DFT results

## SiAs (P-3m1)
hybrid DFT (HSE06) results
calculated minimum vertical gap between the valence and conduction bands: 2.43 eV
measured: SiAs (C2/m): band gap = 1.45 eV (powder, diffuse reflectance)

## Gd₂BeO₄ (Cmc2₁, no. 36)
DFT (r2SCAN) results
mean atomic volume: 12.4 Å³ per atom

## Rb2AgCuF6 (Fm-3m)
DFT (r2SCAN) results
ΔEf: -2.25 eV/atom

## NaAg₂ (Fd-3m, no. 227)
DFT (r2SCAN) results
density: 6.39 g cm⁻³
crystal binding energy relative to isolated atoms: 2.35 eV/atom
density of states at the Fermi level: 0.27 per eV per atom

## CuBeN (I4/mmm)
hybrid DFT (HSE06) results
calculated E_gap: 0.93 eV

## SeOF₂ (seleninyl fluoride) (Pca2₁, no. 29)
r2SCAN+D4 results
total magnetic moment per atom: 0.00 Bohr magnetons per atom

## Na₂CdIrO₄ (C2/m, no. 12)
DFT (r2SCAN) results
total magnetic moment per atom: 0.12 Bohr magnetons per atom

## Pr2Co2SiC (Immm)
DFT-PBE results
bulk modulus: 110 GPa

## AgPdF₃ (Imma, no. 74), transition: Néel
r2SCAN fit to orders, Monte Carlo results
T_N from exchange constants fitted to spin-configuration energies: 545 K

## NbSCl₃ (P2/c, no. 13)
hybrid DFT (HSE06) results
calculated minimum vertical gap between the valence and conduction bands: 2.06 eV

## B2 cesium iodide
r2SCAN+rVV10 results
density: 4.62 g cm⁻³
signed distance to the hull of all other phases (positive above): -305 meV/atom
crystal binding energy relative to isolated atoms: 2.92 eV/atom
measured: density = 4.51 g/cm³ (298 K, unactivated), cohesive energy = 2.7 eV per atom (from formation heats)

## Li2TeI6 (R-3)
hybrid DFT (HSE06) results
calculated minimum vertical gap between the valence and conduction bands: 2.51 eV

## Na2Ba2OTe2 (I4/mmm)
DFT (r2SCAN) results
ε∞ (r2SCAN): 4.80

## TaV₂Si (Cm, no. 8)
DFT (r2SCAN) results
mean atomic volume: 14.2 Å³ per atom

## KCuMoS₄ (I-4, no. 82)
r2SCAN+rVV10 results
ΔEf: -0.82 eV/atom

## PtSnF₆ (R-3, no. 148)
DFT (r2SCAN) results
calculated E_gap: 2.02 eV

## Heusler CeCu₂In
DFT-PBE results
shear elastic modulus: 37.9 GPa
elastic modulus (E): 98 GPa

## H₂Si₃O₅ (I-4, no. 82)
DFT-PBE results
mean atomic volume: 25.3 Å³ per atom

## CaGa2As2 (R-3m)
hybrid DFT (HSE06) results
calculated E_gap: 0.41 eV

## KLu2AuO4 (P-3m1)
DFT (r2SCAN) results
density: 8.76 g cm⁻³
signed distance to the hull of all other phases (positive above): 57 meV/atom
crystal binding energy relative to isolated atoms: 5.75 eV/atom

## NiB2O4 (C2/c)
r2SCAN+U results
ΔEf: -2.26 eV/atom

## ErPt₂Si (Pnma, no. 62)
DFT-PBE results
remark: 4f moments left out
total magnetic moment per atom: 0.00 Bohr magnetons per atom

## BeCr₂O₇ (P4₂/m, no. 84), non-spin-polarized
r2SCAN+U results
density: 1.50 g cm⁻³

## YPt₂Al₂ (P4/nmm, no. 129)
DFT (r2SCAN) results
density: 9.74 g cm⁻³
signed distance to the hull of all other phases (positive above): 2 meV/atom
crystal binding energy relative to isolated atoms: 5.74 eV/atom
density of states at the Fermi level: 0.57 per eV per atom

## SrSO₃ (strontium sulfite) (R3m, no. 160)
r2SCAN+rVV10 results
ΔEf: -2.27 eV/atom
measured: SrSO3 (phase not stated): formation enthalpy = -1177 kJ/mol (298 K)

## filled skutterudite EuFe₄P₁₂
DFT (r2SCAN) results
mean atomic volume: 13.9 Å³ per atom

## scheelite-type RbTcO4 (I41/a)
DFT-PBE results
total magnetic moment per atom: 0.00 Bohr magnetons per atom

## perovskite KCuF3 (I4/mcm)
hybrid DFT (HSE06) results
Eg^HSE06: 4.43 eV

## CaMg₂F₆ (P-31m, no. 162)
hybrid DFT (HSE06) results
calculated minimum vertical gap between the valence and conduction bands: 9.64 eV

## cubic perovskite CsCdBr3 (Pm-3m)
DFT (r2SCAN) results
ε∞ (r2SCAN): 3.76

## rutile TiO2 (P42/mnm)
an optimally tuned hybrid results
calculated E_gap: 3.39 eV
measured: band gap = 3.0 eV (rutile, direct)

## KCo₃O₆ (C2, no. 5)
r2SCAN+U results
density: 3.98 g cm⁻³
signed distance to the hull of all other phases (positive above): 8 meV/atom